First-principles data

We ran PET-OMAD-S (machine-learned potential) on a neutral vacancy (V<sub>Ag</sub>) (site 1 of 2) in Ag (space group C2/m) (27-atom cell, from the pure elements) and found that its ΔE<sub>f</sub> is 0.99 eV.

When a neutral Al monovacancy (V<sub>Al</sub>) in ordered Sc<sub>0.75</sub>Al<sub>0.25</sub>N (space group Pmmm) (under +0.75% of biaxial strain in the (100) plane ({110} on the underlying cubic axes), 32-atom cell, from the pure elements) is calculated with PET-OMat-S (machine-learned potential), the ΔE<sub>f</sub> is 6.85 eV.

When substitutional O on the N site (O<sub>N</sub>) (site 3 of 3) in ordered Ta<sub>0.4</sub>Nb<sub>0.6</sub>N (space group P-6m2) (20% O) is calculated with DFT (r2SCAN), the D(E) averaged from about 0.4 eV below to about 0.4 eV above E<sub>F</sub> is 0.264 states/eV per atom.

When the (0001) surface of GaAlO3 (space group R-3) (17.7 Å film) is calculated with DFT (LDA), the electron affinity (EA) is 3.30 eV.

We ran PBE+D3(BJ) on a freestanding sheet of Pt<sub>4</sub>Tl<sub>2</sub>Bi<sub>3</sub>I<sub>3</sub> (space group Cm) (1 layer) and found that its computed direct band gap is 1.272 eV.

When substitutional As on the Si site (As<sub>Si</sub>) (next to 5 Ge and 5 W) in WGeSi (space group Cm) (1 in 12) is calculated with DFT (PBEsol), the substitution energy is 0.98 eV.

When Sb substituting for Mo in W3MoS8 (space group Imm2) (1 in 4) is calculated with PBE+D3(BJ) (remark: doubtful: the moment doesn't fit the electron count, so bands are partly filled on this k-mesh), the total magnetization of the cell is 0.777 μ_B and the highest spin magnetic moment among all atomic sites is 0.078 μ_B.

We ran PW91 on Zr<sub>3</sub>TaC<sub>4</sub> (space group Pm-3m) and found that its computed bandgap energy is 0.00 eV.

When body-centered tetragonal In is calculated with MACE-MPA-0 (machine-learned potential) (remark: doubtful: it relaxed to a cell whose proportions differ from the given one's by over 8%), the atomic volume is 27.2 Å³ per atom. In the lab, it shows a volume of 25.49 Å³/atom (diffraction).

We ran PBE+D3(BJ) on a (10-10)-oriented surface of wurtzite ZnO (space group P6<sub>3</sub>mc) (11.2 Å film) and found that its electron affinity (EA) is 4.86 eV. Experiment gives it an electron affinity of 4.6 eV (single crystal, (10-10) face, sputtered and annealed, extrapolated to time zero after annealing, ARUPS).

When a freestanding sheet of ordered Sn<sub>0.75</sub>Si<sub>0.25</sub>SSe is calculated with DFT (r2SCAN) (remark: doubtful), the electron affinity (EA) is 5.54 eV.

We ran DFT (PBEsol) on Sn2SiGeO8 (space group Pmmm) and found that its bulk modulus B is 216 GPa.

When substitutional Si on the Al site (Si<sub>Al</sub>) (site 2 of 4) in Al<sub>4</sub>HfZrC<sub>5</sub> (space group Cm) (1 in 12) is calculated with RPBE, the D(E) averaged from about 0.4 eV below to about 0.4 eV above E<sub>F</sub> is 0.091 states/eV per atom.

We ran PET-OMAD-S (machine-learned potential) on substitutional In on the Ge site (In<sub>Ge</sub>) (site 1 of 3) in ordered Ge<sub>0.75</sub>Si<sub>0.25</sub> (space group P-6m2) (1 in 24) and found that its substitution energy is 0.87 eV.

When substitutional Ni on the Pt site (Ni<sub>Pt</sub>) in Ru<sub>2</sub>Pt (space group R32) (25% Ni) is calculated with DFT (PBE), the D(E) averaged from about 0.4 eV below to about 0.4 eV above E<sub>F</sub> is 1.108 states/eV per atom.

We ran DFT (PBEsol) on a (110)-oriented surface of ordered PbTe<sub>0.25</sub>S<sub>0.25</sub>Se<sub>0.5</sub> (space group P4mm) (9.2 Å film) and found that its mean distance to the closest neighbouring atom is 2.871 Å, its vertical distance between the film's topmost and bottommost nuclei is 6.358 Å and its smallest interatomic separation is 2.696 Å.

When the (11-20) surface of Al2NP (space group P3m1) (5.2 Å film) is calculated with hybrid DFT (HSE06), the computed bandgap energy is 2.30 eV.

We ran DFT (r2SCAN) on neutral interstitial H (H<sub>i</sub>) in ZrN (space group P6<sub>3</sub>/mmc) (36-atom cell) and found that its D(E) averaged from about 0.4 eV below to about 0.4 eV above E<sub>F</sub> is 0.244 states/eV per atom.

When a neutral Zr antisite on the Ti site (Zr<sub>Ti</sub>) in Pb<sub>3</sub>ZrTi<sub>2</sub>O<sub>9</sub> (space group Cmm2) (30-atom cell, from the pure elements) is calculated with MACE-MPA-0 (machine-learned potential), the ΔE<sub>f</sub> is -0.28 eV.

When CsAu3S2 (space group P-3m1) is calculated with mBJ, the m<sub>e</sub>* is 0.50 m0.

We ran DFT (PBE) on a (111)-oriented surface of CoAl<sub>3</sub> (space group Pm-3m) (10.9 Å film) (remark: doubtful: it includes the strain energy of another functional's geometry) and found that its surface formation energy is 0.76 J m-2.

When ScVSi<sub>4</sub> (space group F222) is calculated with DFT (PBEsol), the D(E) averaged from about 0.2 eV below to about 0.2 eV above E<sub>F</sub> is 0.422 states/eV per atom, the G<sub>Hill</sub> is 103.9 GPa, the Young's modulus (Voigt–Reuss–Hill average) is 250.0 GPa, the Voigt-Reuss-Hill Poisson ratio ν<sub>VRH</sub> is 0.203, the polycrystalline longitudinal elastic wave velocity v<sub>l</sub> is 8.252 km s⁻¹ and the transverse sound velocity v<sub>t</sub> of the polycrystalline aggregate is 5.039 km s⁻¹.

We ran DFT (PBEsol) on substitutional As on the C site (As<sub>C</sub>) (next to 4 Mo) in MoSiC<sub>2</sub> (space group P3m1) (1 in 16) and found that its D(E) averaged from about 0.4 eV below to about 0.4 eV above E<sub>F</sub> is 0.388 states/eV per atom.

When neutral Hᵢ in trigonal HfTaS₃Se (space group #156) (supercell of 24 atoms) is calculated with rev-vdW-DF2, the D(E) averaged from about 0.4 eV below to about 0.4 eV above E<sub>F</sub> is 0.317 states/eV per atom.